Calculated properties

When Mg2GeSiO6 (R3) is calculated with PBE, the calculated band gap is 4.55 eV.
We ran r2SCAN on Th2Ag (I4/mcm) (on the lattice of Th2In) and found that its mean distance to the nearest neighbour is 3.217 Å and its mean distance from the Ag site to its 10 nearest neighbours is 3.260 Å.
We ran PBE on CoIrSi2 (P2_1) (uniaxial strain ∥ [001]: +2.4%) and found that its volume is 12.4 Å³/atom.
We ran CHGNet 0.3.0 (machine-learned potential) on HfZrN2 (C2/m) (-1.2% uniaxial strain along [010]) and found that its energy relative to the unstrained cell is 0.611 meV/atom and its uniaxial stress, positive in tension is -1.448 GPa.
When CuTi (R-3m) is calculated with LDA (remark: doubtful: it includes the strain energy of another functional's geometry), the formation energy is 0.09 eV/atom. Experiment gives CuTi (P4/nmm) a formation enthalpy of -19.2 kJ/mol, or -0.0995 eV/atom (powder, high-temperature calorimetry).
When AlInSb2 (R3m) is calculated with rSCAN (remark: doubtful: it includes the strain energy of another functional's geometry), the formation energy is -0.24 eV/atom.
When O7P2Si (P6_3/m) (initialized in the P63 phase) is calculated with MACE-MPA-0+D3(BJ) (machine-learned potential), the volume is 11.7 Å³/atom. In the lab, O7P2Si (P21/c) shows a volume of 10.88 Å³/atom (diffraction).
When HfPb2S6Sn (Amm2) is calculated with MACE-MPA-0 (machine-learned potential) (remark: doubtful: it relaxed to a cell whose proportions differ from the given one's by over 8%), the lowest optical phonon at the zone centre (negative if imaginary) is -51.50 cm⁻¹.
We ran RPBE on cubic perovskite GeO3Pb and found that its calculated band gap is 0.00 eV. Experimentally, GeO3Pb (phase not stated) has an optical gap of 3.94 eV (powder, nanostructure, flower-like microstructures of nanorods 100-300 nm wide, optical absorption edge).
We ran PBEsol on KSn2AsBr2 (P-6m2) (+1.2% shear strain between [0001] and [11-20]) and found that its mean distance to the nearest neighbour is 3.053 Å, its shortest distance from Sn to its first shell of neighbours is 2.930 Å and its longest distance from Sn to its first shell of neighbours is 3.354 Å.
We ran revTPSS on Cu2MgSe4Si (Pmn2_1) (uniaxial strain ∥ [100]: -1.5%) and found that its calculated smallest direct gap is 1.095 eV.
We ran PBE0 on GaInS3 (R3c) and found that its calculated smallest direct gap is 2.127 eV. When GaInS3 (P61) is measured, the band gap is 2.73 eV (imaging spectroscopic ellipsometry).
We ran PBE on Cd3HgS3Se (P3m1) and found that its elastic constant C44 is 13.79 GPa, its Poisson's ratio (Hill average) is 0.357, its longitudinal speed of sound in a polycrystal is 3.630 km/s, its transverse speed of sound in a polycrystal is 1.710 km/s and its elastic Debye temperature is 190.5 K.
When CsCl-type RhTi is calculated with optB88-vdW (remark: without LO-TO splitting), the highest zone-center phonon frequency is 175 cm-1.
We ran PBEsol on bcc Fe (Im-3m) (uniaxial strain ∥ [110]: +2.25%) and found that its density of states at the Fermi level is 0.962 states/eV per atom, its mean Fermi velocity is 4.087 10⁵ m/s, its spin polarisation near the Fermi level is 50.58 %, its largest spin moment on one atom is 2.181 μB and its uniaxial stress, positive in tension is 5.827 GPa. Experiment gives unstrained Fe (Im-3m) an ordered moment of 2.2 μB (for Fe, neutron scattering).
We ran PBEsol on AsIn2N (P-4m2) and found that its elastic constant C33 is 103.6 GPa, its elastic constant C44 is 33.93 GPa, its Poisson's ratio (Hill average) is 0.357, its Vickers hardness (empirical estimate) is 3.953 GPa, its longitudinal speed of sound in a polycrystal is 4.340 km/s and its transverse speed of sound in a polycrystal is 2.046 km/s.
We ran HSE06@PBE on LiNaNb2O6 (R3) and found that its calculated smallest direct gap is 5.161 eV.
We ran PBE on N4Nb3Ta (Pmm2) and found that its calculated band gap is 0.41 eV.
We ran PBEsol on Hg2SSe (P3m1) and found that its bulk modulus is 55 GPa.
When LiLa2ZnGa2 (P-6m2) is calculated with MACE-MPA-0 (machine-learned potential) (remark: doubtful: it relaxed to a cell whose proportions differ from the given one's by over 8%), the shear modulus (Hill average) is 27.70 GPa, the Young's modulus (Hill average) is 68.79 GPa, the elastic constant C11 is 103.0 GPa, the elastic constant C12 is 30.86 GPa, the elastic constant C13 is 28.94 GPa and the elastic constant C33 is 46.50 GPa.
When Mo3ReS5Se3 (P3m1) is calculated with LAK, the density of states within about 0.4 eV of the Fermi level is 0.144 states/eV per atom, the spin polarisation near the Fermi level is 75.52 % and the largest spin moment on one atom is 1.075 μB.
When CaCdLi4Sn2 (R-3m) is calculated with vdW-DF-cx, the formation energy is -0.42 eV/atom.
When AlGaSb2 (R3m) ((0001) plane strained biaxially by +1%) is calculated with PBEsol, the energy relative to the unstrained cell is 1.955 meV/atom and the mean in-plane stress, positive in tension is 1.115 GPa.
When N3NbTa2 (P-6m2) is calculated with LAK (remark: doubtful: differences from other cells or methods may come from unequal k-meshes, smearings or other settings), the formation energy is -0.94 eV/atom.
When Nd2Zn3Tl3 (Pmmm) (-0.8% biaxial strain in the (010) plane) is calculated with PBE, the volume is 24.8 Å³/atom.
We ran r²SCAN+rVV10 on Al2AsB2N3 (P-6m2) (constrained to the Al2B2N3P lattice) and found that its mean distance to the nearest neighbour is 1.845 Å and its mean distance from the As site to its 3 nearest neighbours is 1.845 Å.
When Br6CsGe2Na (Pm) is calculated with LDA, the mean electron effective mass is 0.56 m_e.
When AgSn3 (P-6m2) is calculated with PBE, the elastic constant C13 is 39.65 GPa, the elastic constant C33 is 84.58 GPa, the elastic constant C44 is 8.13 GPa, the Drude plasma energy (mean over directions) is 7.392 eV, the Drude plasma energy (in the basal plane) is 7.981 eV and the Drude plasma energy (along c) is 6.045 eV.
We ran WC on AlAs5Ga7Sb3 (Cm) and found that its volume is 25.4 Å³/atom.
When FeMn3Zn4 (P4/mmm) is calculated with PBEsol, the density of states within about 0.2 eV of the Fermi level is 0.629 states/eV per atom, the spin polarisation near the Fermi level is -32.44 % and the largest spin moment on one atom is 2.703 μB.
We ran PBEsol on Ag3O2Tl (R-3m) (external pressure of 7.5 GPa) and found that its calculated band gap is 0.00 eV.
When FeV (Pm-3m) ((001) plane strained biaxially by -1%) is calculated with revPBE, the net magnetic moment is 0.40 μB/atom. When unstrained FeV (Pm-3m) is measured, the net moment is 0.41 μB/atom (roughly).